Computed values

rhombohedral BaLaNO (R3m) was studied in MACE-MPA-0 (machine-learned potential), where its mean atomic volume equals 20 A^3/atom.

Within DFT-PBEsol, tetragonal MgNi2Ga (P4/mmm) is found to have a mean atomic volume of 13 A^3/atom.

monoclinic Au6Ag2Zn3 (C2/m) was studied in DFT-PBEsol, where its mean atomic volume equals 16 A^3/atom.

Within DFT-HSE06, NbSn2 (I4/mcm) is found to have a mean atomic volume of 22 A^3/atom. In the lab, NbSn2 (Fddd) shows a volume of 22.19 Å³/atom (diffraction).

monoclinic YAgSeTe (C2/m) was studied in DFT-PBEsol, where its mean atomic volume equals 26 A^3/atom.

Within SevenNet-0 (machine-learned potential), tetragonal AlNbO4 (I41md) is found to have a mean atomic volume of 11 A^3/atom.

Zr3Hf3GeSi2 (P-62m) was studied in DFT-PBEsol, where its mean atomic volume equals 19 A^3/atom.

monoclinic GeBiSbSe4 (Pm) was studied in rev-vdW-DF2, where its mean atomic volume equals 27 A^3/atom.

orthorhombic Ag2Pd3 (Fmmm) was studied in DFT-PBEsol, where its mean atomic volume equals 15 A^3/atom.

hexagonal Nb2PtAl3 (P63/mmc) was studied in DFT-r2SCAN, where its mean atomic volume equals 16 A^3/atom.

Within DFT-HSE06, rhombohedral Cs5CuSb2 (R-3m) is found to have a mean atomic volume of 45 A^3/atom.

Fe3AlSi2 (P6/mmm) was studied in DFT (LDA), where its mean atomic volume equals 13 A^3/atom.

Within DFT-r2SCAN, orthorhombic HfPtZn (Cmcm) is found to have a mean atomic volume of 17 A^3/atom.

Within Stillinger-Weber (force field), monoclinic ordered CdTe0.375Se0.5S0.125 (Cm) is found to have a mean atomic volume of 30 A^3/atom.

orthorhombic Rb2TiF5 (Immm) was studied in DFT-r2SCAN, where its mean atomic volume equals 19 A^3/atom.

Within DFT-PBEsol, tetragonal Mn3FeNi2 (P4/mmm) is found to have a mean atomic volume of 11 A^3/atom.

Within DFT-PBEsol, monoclinic ZnAl2SnN4 (Pm) is found to have a mean atomic volume of 12 A^3/atom.

Within DFT-r2SCAN, tetragonal Pd4SiP (I41/amd) is found to have a mean atomic volume of 15 A^3/atom.

Within HSE03, TaNbZn2 (P4mm) is found to have a mean atomic volume of 17 A^3/atom.

Li2CdCoN2 (Cm) was studied in r²SCAN+rVV10 (remark: doubtful: a missing or small moment may come from starting with too little spin, or none), where its mean atomic volume equals 11 A^3/atom.

tetragonal YPdBi2 (P4/nmm) was studied in DFT-r2SCAN, where its mean atomic volume equals 25 A^3/atom.

Within r²SCAN+D3(BJ), tetragonal Ra2GeO4 (I4/mmm) is found to have a mean atomic volume of 16 A^3/atom.

orthorhombic ScTiNi4Ga2 (Amm2) was studied in DFT-r2SCAN, where its mean atomic volume equals 14 A^3/atom.

Cd5ZnSe6 (P31m) was studied in DFT-r2SCAN, where its mean atomic volume equals 28 A^3/atom.